MACE-MPA-0+D3(BJ) (machine-learned potential) gives GaAl2B2As5 (space group Imm2) (-3% uniaxial strain along [100]) a lowest zone-center optical phonon frequency (negative if imaginary) of 61.74 cm⁻¹.

RPBE predicts that Ba2ZrTiO6 (space group P4mm) (remark: doubtful: it includes the strain energy of another functional's geometry) has a structural energy difference relative to the P4/mmm form of -21.44 meV atom⁻¹.

DFT (PBE) gives ordered InP0.5Sb0.5 (space group No. 156) (P = 3 GPa) a DOS within ~0.2 eV of E_F of 0.059 states/eV per atom.

DFT-LDA predicts that ordered Si0.5Ge0.5 (space group No. 187) has a lowest zone-center optical phonon frequency (negative if imaginary) of 72.01 cm⁻¹.

DFT (PBE) predicts that ordered Sn0.5Ge0.5O2 (space group No. 65) (ε_[100] = +0.8%, uniaxial) has a unit cell dimension a of 6.579 angstrom, a unit-cell parameter b of 6.652 angstrom, a c of 3.075 angstrom, a mass density of 6.300 g cm⁻³, an average nearest-neighbor distance of 1.958 angstrom and a shortest Sn–neighbor distance in the first coordination shell of 2.056 angstrom.

SevenNet-0 (machine-learned potential) gives Al2 Ba3 Hf1 O8 (space group No. 8) a lowest zone-center optical phonon frequency (negative if imaginary) of -61.80 cm⁻¹.

SCAN gives ordered ZnSe0.5Te0.5 (space group No. 156) a mean atomic volume of 25.2 A^3/atom.

DFT (PBE) predicts that ordered K0.5Li0.5NbO3 (space group No. 160) (R3m ordered phase, 20% dissimilar pairs) has a mass density of 3.597 g cm⁻³, an average nearest-neighbor distance of 1.950 angstrom, a unit cell dimension a of 5.823 angstrom and a c of 30.93 angstrom.

PET-OMat-S+D3(BJ) (machine-learned potential) predicts that ordered Cd0.25Hg0.75Cl2 (space group No. 111) (remark: without LO-TO splitting) has a top zone-centre optical mode of 268 cm⁻¹.

PBEsol+U predicts that LiLaVO4 (space group P4/nmm) (spins alternating (100) planes) has a calculated smallest valence-to-conduction band gap at the same k-point of 1.201 eV.

PET-OMat-S (machine-learned potential) predicts that ordered Mg0.4Zn0.6O (space group No. 160) (under biaxial strain of -0.8% in the (0001) plane) has a strain energy E_s of 1.188 meV atom⁻¹ and a ⟨σ_∥⟩ (tension positive) of -1.943 GPa.

PBE0@PBE gives Ge1 N2 O1 Si1 (space group No. 4) (under biaxial strain of -1% in the (100) plane) a calculated bandgap energy of 6.01 eV.

RPBE gives SnSiC2 (space group P3m1) a m_e* of 0.41 m₀.

HSE06 hybrid DFT predicts that Fe1 Ga1 O6 Sb2 (space group No. 146) (under biaxial strain of -3% in the (0001) plane) has a magnetic moment of 0.50 Bohr magnetons per atom.

vdW-DF-C09 gives yavapaiite-type BaSnP2O8 (ε_[010] = -4.5%, uniaxial) a m_e* of 0.70 m₀.

LAK predicts that Mo1 Nb1 (space group No. 35) (under biaxial strain of -1.5% in the (001) plane) has a DOS within ~0.2 eV of E_F of 0.652 states/eV per atom.

AM05 predicts that F1 Na2 P1 (space group No. 143) (ε = +1.5% along [0001], all other strain components zero) has a DOS within ~0.4 eV of E_F of 0.392 states/eV per atom.

DFT-LDA predicts that ordered Hg0.5Cd0.5Se0.5Te0.5 (space group No. 25) (lattice parameters set to HgZnSeTe values) (remark: without LO-TO splitting) has a top zone-centre optical mode of 223 cm⁻¹.

r2SCAN meta-GGA predicts that Sr2TiFeO6 (space group Fm-3m) (remark: doubtful: the run may have ended in a false, metastable or unconverged electronic or spin state) has an E_form of -2.83 eV/atom.

r2SCAN meta-GGA gives As2 Ni1 O8 V2 (space group No. 14) a magnetic moment of 0.00 Bohr magnetons per atom.

DFT (PBE) predicts that Ge1 Pd1 Pt1 Si1 (space group No. 11) (under biaxial strain of -0.5% in the (001) plane) has a mean atomic volume of 15.9 A^3/atom.

HSE06@PBE gives cubic ZrO2 (space group No. 225) a calculated bandgap energy of 5.33 eV. Measurements on it find a band gap of 5.8 eV (cubic fluorite, indirect).

MACE-MPA-0 (machine-learned potential) gives A15 Mo3Ga an E_form of -0.17 eV/atom. Experiment gives it a formation enthalpy of -66.4 kJ/mol (powder, high-temperature direct synthesis calorimetry).

rev-vdW-DF2 predicts that Ge1 Pb3 Sn2 (space group No. 156) has a DOS within ~0.2 eV of E_F of 0.215 states/eV per atom.